- marcasite-type RuAs₂, -2.25% biaxial (100) strain at constant perpendicular cell length: PBEsol elastic strain energy 22.05 meV per atom, ⟨σ_∥⟩ (tension positive) -9.833 GPa
- AlH₃ (space group R3̄c): PBE volume per atom 8.6 Å³ per atom; vs experiment: AlH3 (Pnnm): volume = 9.52 Å³/atom (293 K, diffraction)
- rhombohedral NbKO₃, -1.5% biaxial strain parallel to (0001): PBE elastic strain energy 5.113 meV per atom, ⟨σ_∥⟩ (tension positive) -4.328 GPa
- InAlN2 (space group R3m), on the lattice of GaAlN2: r2SCAN+D4 conduction-band effective mass 0.23 m_0
- cubic BAs (space group F-43m), +2.4% uniaxial strain along [111]: PET-MAD-S 1.6 (machine-learned potential) volume per atom 14.0 Å³ per atom; vs experiment: unstrained BAs (F-43m): volume = 13.63 Å³/atom (diffraction)
- AsGaN₂ (space group P4̄m2): PBEsol mass per unit volume 5.560 g cm⁻³, mean NN distance 2.012 angstrom, a 3.173 angstrom, lattice parameter c 10.24 angstrom, ⟨d_NN⟩ (As site, 4-fold coordination) 2.141 angstrom
- cubic InP (space group F4̄3m), P = 3 GPa: LDA theoretical energy band gap 0.77 eV; vs experiment: InP (F-43m) at ambient pressure: band gap = 1.35 eV (300 K)
- rock-salt SrTe, P = 2 GPa: PBE theoretical energy band gap 1.52 eV; vs experiment: SrTe (Fm-3m) at ambient pressure: smallest direct gap = 3.6 eV (optical spectroscopy)
- InBN₂ (space group P4̄m2): PBEsol mass per unit volume 6.435 g cm⁻³, mean NN distance 1.776 angstrom, a 2.919 angstrom, lattice parameter c 4.654 angstrom, ⟨d_NN⟩ (In site, 4-fold coordination) 2.113 angstrom
- AlInO₃ (space group R3m): PBE formation energy -2.26 eV/atom
- C15 V₂Ta, +3% biaxial strain parallel to (001): r2SCAN ρ_0 × λ (∥ c) 10.14 10⁻¹⁶ Ω m², elastic strain energy 14.46 meV per atom, ⟨σ_∥⟩ (tension positive) 5.826 GPa
- A15 SnV₃: r2SCAN (remark: without LO-TO splitting) maximum zone-center phonon frequency (no LO-TO splitting) 262 cm-1
- chalcopyrite ZnGeAs2 (space group I-42d): PBEsol a 5.661 angstrom, lattice parameter c 11.20 angstrom, mass per unit volume 5.327 g cm⁻³, mean NN distance 2.440 angstrom; vs experiment: a = 5.67, c = 11.14 Å (chalcopyrite), density = 5.32 g/cm³ (chalcopyrite)
- anti-CdI2-type Ag₂F, uniaxial strain ∥ [11̄00]: +1%: MACE-MPA-0 (machine-learned potential) (remark: without LO-TO splitting) maximum zone-center phonon frequency (no LO-TO splitting) 243 cm-1
- Ta2MoN3 (space group P-6): PBEsol C33 612.7 GPa, C44 155.9 GPa, ħω_p (directional average) 4.245 eV, ħω_p,ab 4.330 eV, c-axis Drude plasma frequency 4.072 eV, direction-averaged ρλ 12.34 10⁻¹⁶ Ω m²
- HfMoC2 (space group P-4m2): PET-MAD-S 1.6 (machine-learned potential) formation energy -0.09 eV/atom